We ran PET-OMat-S+D3(BJ) (machine-learned potential) on tetragonal PbTiO3 (space group P4mm) and found that its min. optical phonon freq. at Γ (imag. as negative) is 94.53 cm^-1. We ran PBE on tetragonal Mg2HgSeTe2 (space group I-4m2) (under biaxial strain of +3.6% in the (001) plane) and found that its min. optical phonon freq. at Γ (imag. as negative) is 26.98 cm^-1. We ran PET-OMAD-S (machine-learned potential) on tetragonal Pt6GaBi (space group P4/mmm) and found that its min. optical phonon freq. at Γ (imag. as negative) is 48.66 cm^-1. We ran PBE on rhombohedral InGaPAs (space group R3m) (under biaxial strain of +1.5% in the (0001) plane) and found that its min. optical phonon freq. at Γ (imag. as negative) is 55.93 cm^-1. We ran MS2 on ZB GaAs (under uniaxial strain of -4.5% in the [111] direction) and found that its min. optical phonon freq. at Γ (imag. as negative) is 277.5 cm^-1. When monoclinic Ga2B2AsSb3 (space group Pm) is calculated with MACE-MPA-0 (machine-learned potential), the min. optical phonon freq. at Γ (imag. as negative) is 49.06 cm^-1. When rhombohedral ScYAlInO6 (space group R3) is calculated with SevenNet-0 (machine-learned potential), the min. optical phonon freq. at Γ (imag. as negative) is 118.9 cm^-1. We ran MACE-MPA-0 (machine-learned potential) on trigonal MgCdZn2O4 (space group P3m1) and found that its min. optical phonon freq. at Γ (imag. as negative) is 49.18 cm^-1. We ran MACE-MPA-0 (machine-learned potential) on orthorhombic ordered Bi2S1.5Te1.5 (space group Immm) and found that its min. optical phonon freq. at Γ (imag. as negative) is -123.7 cm^-1. When Hf4S4SeTe3 (space group R3m) is calculated with PET-MAD-S 1.6 (machine-learned potential), the min. optical phonon freq. at Γ (imag. as negative) is 52.84 cm^-1. We ran PET-OMAD-S+D3(BJ) (machine-learned potential) on Y2ScInN4 (space group P2/m) and found that its min. optical phonon freq. at Γ (imag. as negative) is 112.7 cm^-1. We ran PBEsol on hexagonal YHf2Zr (space group P-6m2) and found that its min. optical phonon freq. at Γ (imag. as negative) is 51.10 cm^-1. We ran SevenNet-0 (machine-learned potential) on L10 NiFe (under uniaxial strain of +1.6% in the [001] direction) and found that its min. optical phonon freq. at Γ (imag. as negative) is 167.3 cm^-1. When rhombohedral TaNbCSi (space group R3m) is calculated with PET-OMAD-S (machine-learned potential), the min. optical phonon freq. at Γ (imag. as negative) is 129.7 cm^-1. We ran PBE on B2NP (space group R3m) (+3% biaxial strain in the (0001) plane) and found that its min. optical phonon freq. at Γ (imag. as negative) is 293.3 cm^-1. We ran MACE-MPA-0 (machine-learned potential) on monoclinic GeSi2 (space group C2/m) (under uniaxial strain of +2.4% in the [100] direction) and found that its min. optical phonon freq. at Γ (imag. as negative) is 110.7 cm^-1. We ran PBE+D3(BJ) on trigonal ordered HfS1.75Se0.25 (space group P3m1) (under biaxial strain of -2.25% in the (0001) plane) and found that its min. optical phonon freq. at Γ (imag. as negative) is 60.56 cm^-1. We ran EAM (force field) on tetragonal FePtNi2 (space group P4mm) and found that its min. optical phonon freq. at Γ (imag. as negative) is 104.6 cm^-1. We ran PBEsol on layered hexagonal ScN and found that its min. optical phonon freq. at Γ (imag. as negative) is 240.3 cm^-1. When monoclinic HfSiO4 (space group P2_1/m) (in the HfTiO4 lattice) is calculated with PBE, the min. optical phonon freq. at Γ (imag. as negative) is 58.03 cm^-1, the average ε_∞ is 4.060 and the mean long-wavelength refractive index is 2.015. Experiment gives unstrained HfSiO4 (phase not stated) an electronic permittivity of 3.8. We ran PBEsol on BiAlO3 (space group P63/mmc) and found that its min. optical phonon freq. at Γ (imag. as negative) is 53.69 cm^-1. When CuAu-ordered GaAlN2 (space group P-4m2) (-1.5% biaxial strain in the (110) plane, other dimensions held) is calculated with PBE, the min. optical phonon freq. at Γ (imag. as negative) is 251.8 cm^-1 and the average ε_∞ is 5.124. Experimentally, Al0.5Ga0.5N (alloy, P63mc) has an electronic permittivity of 4.4 (film, in the basal plane, infrared ellipsometry). When rhombohedral LiAgCl2 (space group R-3m) (under uniaxial strain of +0.8% in the [1-100] direction) is calculated with PBEsol, the min. optical phonon freq. at Γ (imag. as negative) is 80.26 cm^-1. When tetragonal Sr2SnTiO6 (space group I4/m) is calculated with PBEsol, the min. optical phonon freq. at Γ (imag. as negative) is -40.75 cm^-1. We ran GFN1-xTB (tight binding) on hcp Ag (space group P6_3/mmc) (under biaxial strain of -1.2% in the (0001) plane) and found that its min. optical phonon freq. at Γ (imag. as negative) is 60.49 cm^-1. When trigonal ordered Sn0.625Si0.375 (space group P3m1) is calculated with GFN1-xTB (tight binding), the min. optical phonon freq. at Γ (imag. as negative) is 16.91 cm^-1. We ran PET-OMat-S (machine-learned potential) on IrCoSi4 (space group R-3m) and found that its min. optical phonon freq. at Γ (imag. as negative) is 102.2 cm^-1. When cubic WS3 (space group Pm-3m) (under biaxial strain of +3% in the (001) plane) is calculated with GFN1-xTB (tight binding), the min. optical phonon freq. at Γ (imag. as negative) is -130.3 cm^-1. When WC-type NbN (+2.25% (0001) biaxial strain, out-of-plane dimension fixed) is calculated with LDA, the min. optical phonon freq. at Γ (imag. as negative) is 506.0 cm^-1. We ran PET-OMat-S (machine-learned potential) on MoPdGe2 (space group P21) and found that its min. optical phonon freq. at Γ (imag. as negative) is 87.63 cm^-1. We ran PBE on 2H-CuAlO2 (space group P63/mmc) and found that its min. optical phonon freq. at Γ (imag. as negative) is 72.17 cm^-1, its average ε_∞ is 5.511, its mean long-wavelength refractive index is 2.348 and its double refraction (n_e − n_o) is -0.308. Experimentally, CuAlO2 (R-3m) has an electronic permittivity of 5.1 (single crystal, in the basal plane, fit to refractive-index dispersion from interference fringes). We ran PET-OMat-S (machine-learned potential) on orthorhombic Ga2AlAs3 (space group Imm2) and found that its min. optical phonon freq. at Γ (imag. as negative) is 75.57 cm^-1.